formula & space group & case & method & result & observed \\
\hline
SrMg$_2$AuGa & I4mm, #107 & - & M06-SX & DOS within ~0.2 eV of E$_F$ 0.428 states/eV per atom & - \\
Pd$_7$Cd & Fm-3m, #225 & [110] axis strained by +2.4%, remaining dimensions unchanged & PBEsol & DOS within ~0.2 eV of E$_F$ 1.470 states/eV per atom; strain energy 6.736 meV per atom; stress along the uniaxial loading direction (positive for tension) 5.672 GPa & - \\
ZrV$_2$S$_4$Se$_2$ & P-3m1, #164 & biaxial ε$_∥$ = -0.75%, (0001) plane & rVV10+SOC & DOS within ~0.2 eV of E$_F$ 0.417 states/eV per atom; maximum local spin moment 1.129 Bohr magnetons; maximum absolute site-resolved orbital moment m$_{orb}$ 0.013 Bohr magnetons & - \\
Ca3Ag2Ga & Cmmm & - & LAK & DOS within ~0.2 eV of E$_F$ 0.496 states/eV per atom & - \\
CrB4 & Immm & -0.8% biaxial strain in the (001) plane & HSE06 & DOS within ~0.2 eV of E$_F$ 0.060 states/eV per atom; strain energy 2.045 meV per atom; mean biaxial stress (tension positive) -5.847 GPa & - \\
PdAgNiSn$_2$ & P3m1, #156 & - & HSE06 & DOS within ~0.2 eV of E$_F$ 0.249 states/eV per atom & - \\
Zr$_4$InAl & P-6m2, #187 & - & rev-vdW-DF2 & DOS within ~0.2 eV of E$_F$ 0.988 states/eV per atom & - \\
Gd$_3$ScC & Pm-3m, #221 & keeping the Gd$_3$ScO lattice & HSE06 & DOS within ~0.2 eV of E$_F$ 0.747 states/eV per atom; spin polarization near the Fermi level 41.36 %; maximum local spin moment 7.164 Bohr magnetons & - \\
V8Pt & I4/mmm & - & TM & DOS within ~0.2 eV of E$_F$ 1.051 states/eV per atom & - \\
NbWMo4 & Cmm2 & - & vdW-DF-cx & DOS within ~0.2 eV of E$_F$ 0.529 states/eV per atom & - \\
AlB2-type chromium diboride & - & [1-100]–[11-20] shear strain: +1.5% & PBEsol & DOS within ~0.2 eV of E$_F$ 0.860 states/eV per atom; average Fermi velocity 2.692 10⁵ m/s; spin polarization near the Fermi level 56.19 %; maximum local spin moment 0.545 Bohr magnetons; strain energy 1.060 meV per atom; stress in shear 3.086 GPa & unstrained CrB2 (hexagonal C32 (AlB2-type), P6/mmm): ordered moment 0.5 μB (single crystal, for Cr, neutron scattering) \\
LaNi4Si & Cmmm & - & r2SCAN & DOS within ~0.2 eV of E$_F$ 0.586 states/eV per atom; directionally averaged bare plasma frequency 3.861 eV; ρ$_{0λ}$ averaged over transport directions 12.14 10⁻¹⁶ Ω m² & - \\
LaCu4 & I4/mmm & - & r²SCAN+D4+SOC & DOS within ~0.2 eV of E$_F$ 0.411 states/eV per atom & - \\
Ti$_5$Ru & Cmmm, #65 & - & PBEsol & DOS within ~0.2 eV of E$_F$ 1.273 states/eV per atom & - \\
Ga4AlN2As3 & R3m & on the lattice of Ga4AlN2P3 & rMGGAC & DOS within ~0.2 eV of E$_F$ 0.055 states/eV per atom & - \\
ScAgCuSi & F-43m, #216 & - & LAK & DOS within ~0.2 eV of E$_F$ 0.288 states/eV per atom; average Fermi velocity 7.830 10⁵ m/s & - \\